Simulation summary

LaFeO<sub>3</sub> [R-3c]; GGA-PBEsol (remark: doubtful); spin polarization near E<sub>F</sub>: -64.00 %; maximum local spin moment: 2.592 μ_B [lab value: LaFeO3 (Pnma): ordered moment = 4 μB (for Fe, 290 K, neutron powder diffraction)]
WMo2ReSe8 [P-6m2], +2% biaxial strain in the (0001) plane; PBE+D3(BJ) (remark: doubtful); spin polarization near E<sub>F</sub>: 18.92 %
Heusler TiCo<sub>2</sub>Sn [Fm-3m]; GGA-PBE (remark: doubtful: the average over energy may be far from the value at the Fermi level itself, and can even change the other way); spin polarization near E<sub>F</sub>: 77.71 %
BaSrTiRuO6 [P4mm], -2.25% biaxial strain in the (110) plane, other dimensions held; vdW-DF2 (remark: doubtful); spin polarization near E<sub>F</sub>: 9.07 %; maximum local spin moment: 0.239 μ_B
Mn<sub>3</sub>Co<sub>3</sub>AsP<sub>2</sub> [P-6]; GGA-PBEsol (remark: doubtful); spin polarization near E<sub>F</sub>: -50.64 %
H2CoO2 [P-3m1], -1.5% biaxial strain in the (0001) plane; rev-vdW-DF2; spin polarization near E<sub>F</sub>: -99.88 %; maximum local spin moment: 2.608 μ_B; elastic strain energy: 1.530 meV atom⁻¹; average in-plane normal stress (+ tensile, − compressive): -2.499 GPa
BaSrRu<sub>2</sub>O<sub>6</sub> [P4/mmm]; GGA-PBEsol; spin polarization near E<sub>F</sub>: 5.08 %
SiTiN [Pmn2<sub>1</sub>]; GGA-PBEsol; spin polarization near E<sub>F</sub>: -13.46 %; maximum local spin moment: 0.397 μ_B; ħω_p (directional average): 2.670 eV; product of resistivity and electron mean free path, averaged over directions: 16.04 10⁻¹⁶ Ω m²
L12 Ni<sub>3</sub>Fe, +1% uniaxial deformation along [001]; LDA; spin polarization near E<sub>F</sub>: -61.99 %; maximum local spin moment: 2.709 μ_B; elastic strain energy: 0.647 meV atom⁻¹; uniaxial stress (tension positive): 2.086 GPa [lab value: unstrained Ni3Fe (Cu3Au type (L1_2), Pm-3m): ordered moment = 2.97 μB (for Fe, 298 K, neutron diffraction and magnetization)]
TiCo [Pm-3m]; GGA-PBEsol (remark: not the ground state; doubtful); spin polarization near E<sub>F</sub>: 16.33 %
Ni2In-type Mn<sub>2</sub>Sn; revTPSS; spin polarization near E<sub>F</sub>: -2.91 %; maximum local spin moment: 3.103 μ_B
franklinite (ZnFe<sub>2</sub>O<sub>4</sub>), FM; GGA-PBEsol; spin polarization near E<sub>F</sub>: -5.86 %
NiIn [P3m1], on the lattice of AgIn; GGA-PBE; spin polarization near E<sub>F</sub>: -44.34 %; maximum local spin moment: 0.257 μ_B
MoVS<sub>4</sub> [P-6m2], lattice fixed to that of MoVSe<sub>4</sub>; GGA-PBE; spin polarization near E<sub>F</sub>: -52.59 %; maximum local spin moment: 0.845 μ_B
H<sub>2</sub>PbFe<sub>2</sub>As<sub>2</sub>O<sub>10</sub> [C2/m]; GGA-PBE; spin polarization near E<sub>F</sub>: -18.51 %; maximum local spin moment: 3.859 μ_B
Sr<sub>2</sub>RuTaO<sub>6</sub> [P4/mmm]; GGA-PBE (remark: doubtful); spin polarization near E<sub>F</sub>: -31.47 %